Simulation summary

- hexagonal TlYMg(10-10) slab in P-62m, 19.6 Å film: PBE work function Φ 3.42 eV
- tetragonal CuAl in P4/mmm: PBEsol volume per atom 13.0 Å3/atom [measured: CuAl (C2/m): volume 14.03 Å³/atom (diffraction)]
- hexagonal TaSTe in P-6m2: PBE+SOC (remark: doubtful) density of states within about 0.4 eV of the Fermi energy 0.753 states/eV per atom
- cubic ReO₃ in Pm-3m, V_{Re} (q = 0), 32-atom cell, Re-rich: PET-OMat-S (machine-learned potential) defect formation enthalpy ΔHf 10.41 eV